Calculated properties

At the rMS-RPBEl level, melilite-type Sr<sub>2</sub>MnGe<sub>2</sub>OS<sub>6</sub> (remark: not the ground state) shows a maximum local spin moment of 4.359 Bohr magnetons. According to HISS, Eu<sub>2</sub>PI(11-20) (R-3m) (t<sub>film</sub> = 6.4 Å) has a maximum local spin moment of 6.934 Bohr magnetons. At the PBEsol level, SrPuO<sub>4</sub>(11-20) (R-3m) (t<sub>film</sub> = 7.8 Å) shows a maximum local spin moment of 2.397 Bohr magnetons. According to HSE06, Ce<sub>3</sub>AlN (Pm-3m) has a maximum local spin moment of 0.971 Bohr magnetons. According to PBEsol, Cs2VF6 (Fm-3m) has a maximum local spin moment of 0.825 Bohr magnetons. According to r²SCAN, Sr<sub>2</sub>CoCuP<sub>2</sub>(11-20) (P-6m2) (t<sub>film</sub> = 5.9 Å) has a maximum local spin moment of 1.820 Bohr magnetons. According to PBEsol, a W atom occupying a Ce lattice site in ceria (CeO<sub>2</sub>) (Fm-3m) (substitution level 1/16) (remark: doubtful) has a maximum local spin moment of 0.410 Bohr magnetons. At the r²SCAN level, K<sub>2</sub>FeO<sub>6</sub>I (Fm-3m) (remark: not the ground state) shows a maximum local spin moment of 4.045 Bohr magnetons. According to r²SCAN, a W atom occupying a Ge lattice site in Zr<sub>3</sub>GeO<sub>8</sub> (I-42m) (substitution level 1/4) (remark: doubtful) has a maximum local spin moment of 0.984 Bohr magnetons. At the PBEsol level, CoGaGe(100) (P4/nmm) (t<sub>film</sub> = 3.9 Å) (remark: doubtful) shows a maximum local spin moment of 0.000 Bohr magnetons. At the PBEsol+SOC level, YbMnSb<sub>2</sub> (P4/nmm) (remark: 4f levels left out; 4f moments left out) shows a maximum local spin moment of 3.108 Bohr magnetons and a max. abs. orbital moment on a single atom of 0.066 Bohr magnetons. In experiments on YbMnSb2 (orthorhombic Pnma), the ordered moment is 3.17 μB (single crystal, for Mn, single-crystal neutron diffraction). At the PBEsol level, a neutral Mg vacancy (6-fold site) in Mg2CuTeO6 (P1) (30-atom cell) shows a maximum local spin moment of 0.622 Bohr magnetons. According to HSE06, Ba<sub>3</sub>Ti<sub>2</sub>MnO<sub>9</sub> (P-3m1) has a maximum local spin moment of 2.906 Bohr magnetons. According to WC, CsCrTe<sub>2</sub> (C2/m) has a maximum local spin moment of 2.950 Bohr magnetons. According to MS0, Ba<sub>2</sub>UNiO<sub>6</sub> (Fm-3m) has a maximum local spin moment of 1.641 Bohr magnetons. According to HSE06, Cu<sub>2</sub>NiO<sub>3</sub> (Pmmn) (remark: not the ground state) has a maximum local spin moment of 1.737 Bohr magnetons. According to r²SCAN, Gd<sub>5</sub>V<sub>2</sub>O<sub>12</sub> (C2) has a maximum local spin moment of 6.753 Bohr magnetons. According to HISS, FePd<sub>2</sub>Ni<sub>5</sub> (Pbam) has a maximum local spin moment of 3.529 Bohr magnetons. According to r²SCAN, LiCrGe<sub>2</sub>O<sub>6</sub>(001) (C2/c) (t<sub>film</sub> = 10.2 Å) has a maximum local spin moment of 2.502 Bohr magnetons. At the r²SCAN+rVV10 level, Ca<sub>2</sub>CoCuO<sub>4</sub> (Cmmm) (remark: doubtful) shows a maximum local spin moment of 2.411 Bohr magnetons. According to PBEsol, LiFeSi<sub>2</sub>O<sub>6</sub> (C2/c) (remark: not the ground state) has a maximum local spin moment of 3.885 Bohr magnetons. According to AK13, Mg substituting for Al (site 1 of 3) in Al7NAs6 (R3) (1 in 21) has a maximum local spin moment of 0.069 Bohr magnetons. According to LDA, Ag<sub>4</sub>Cd<sub>8</sub>Tl<sub>4</sub>S<sub>15</sub>Cl (Cm) (remark: doubtful) has a maximum local spin moment of 0.020 Bohr magnetons. According to HSE06, the (100) surface of Rh4CoNi5 (C2/m) (12.8 Å film) has a maximum local spin moment of 2.372 Bohr magnetons.